Calculated properties

BaAl<sub>2</sub>O<sub>4</sub> (P6<sub>3</sub>22)
functional: DFT-PBEsol
calculated lowest direct band-gap energy E<sub>dir</sub>: 4.130 eV
measured: BaAl2O4 (P63): optical gap 6.5 eV (roughly, at 10 K, by ultraviolet excitation spectroscopy, on a powder)